Task: estimate the DFT-r2SCAN result for FeGa (P6₃/mmc).
Answer: magnetization M 0.0 μ_B/atom

Q: What does r2SCAN+rVV10 give for CoSe (cobalt(II) selenide) (P3̄m1)?
A: The volume is 21 Å^3/atom.
In the lab, CoSe (P63/mmc) shows a volume of 15.12 Å³/atom (diffraction).